Simulation summary

r²SCAN+rVV10 gives Tl2Pb3Se4 (P-3m1, no. 164) an E_f of -0.59 eV atom⁻¹.
r²SCAN+U gives iron oxyhydroxide (P212121, no. 19) a bulk modulus B of 152 GPa. In experiments on FeO(OH) (goethite, Pnma), the bulk modulus is 129 GPa (powder, 298 K, synchrotron XRD).
r2SCAN predicts that Ca3Ni2Ge7 (Cmmm) has a calculated density of 5.48 g cm⁻³, an energy above the convex hull of competing phases of 71 meV per atom, a cohesive energy of the solid of 4.01 eV atom⁻¹ and an electronic density of states at the Fermi level N(EF) of 0.45 per eV per atom.
PBE gives TlAg5Se3 (P4/nbm, no. 125) a calculated density of 8.02 g cm⁻³, an energy above the convex hull of competing phases of 13 meV per atom, a cohesive energy of the solid of 2.63 eV atom⁻¹ and an electronic density of states at the Fermi level N(EF) of 0.12 per eV per atom.
r2SCAN gives YNi2Sn2 (I4/mmm, no. 139) a magnetization M of 0.00 μ_B/atom.
r2SCAN gives SrTcN3 (C2/c) an average volume per atom of 16.6 Å³ per atom.
PBE gives Gd2NHCl2 (P-4m2, no. 115) a magnetization M of 0.00 μ_B/atom.
a Pourbaix diagram (r²SCAN+U, with tabulated energies of ions and oxides) predicts that Mg3NiO4 (Pm-3m) (pH: 7) has a proportion of atoms other than O and H forming aqueous or gaseous species at 1.23 V and pH 7 of 100 % and a volume ratio of oxygen-containing solid products to the parent phase at pH 7 and 1.23 V of 0.0.
r2SCAN gives Ag2TeSe2S (Cc, no. 9) a r2SCAN high-frequency relative permittivity of 9.76.
r2SCAN gives BiMg2VO6 (Cmcm, no. 63) an average volume per atom of 13.3 Å³ per atom.
PBE predicts that IrSi3BP4 (P1, no. 1) has a magnetization M of 0.00 μ_B/atom.
r2SCAN predicts that AlP (Aem2) has an average volume per atom of 21.8 Å³ per atom.
HSE06 gives FeGaS3 (Cmc21, no. 36) a calculated bandgap of 2.33 eV.
r2SCAN gives BaSrInTaO6 (I-4) an average volume per atom of 13.9 Å³ per atom.
r²SCAN+U predicts that Li4V3O8 (P4332, no. 212) (remark: the magnetic order is undecided) has a magnetization M of 0.20 μ_B/atom.
r²SCAN+rVV10 gives ilmenite-type TiSnO3 (R-3, no. 148) an average volume per atom of 15.2 Å³ per atom.